Calculated properties

ordered In0.75Al0.25P in No. 115 was studied in HSE06@PBE, where its computed Eg^dir equals 1.888 eV. Measurements on In0.75Al0.25P (alloy, P63mc) find a band gap of 2.05 eV (nanostructure, 300 K, cathodoluminescence). Within HSEsol, LaScBr4Cl2 in No. 6 ([001] axis strained by +1.5%, remaining dimensions unchanged) is found to have a computed Eg^dir of 3.597 eV. rhombohedral Bi2Se3 was studied in HSE06@PBE, where its computed Eg^dir equals 0.516 eV. Measurements on it find a band gap of 0.27 eV (tetradymite, 298 K). WSeTe in No. 187 was studied in HSE06@PBE, where its computed Eg^dir equals 1.223 eV.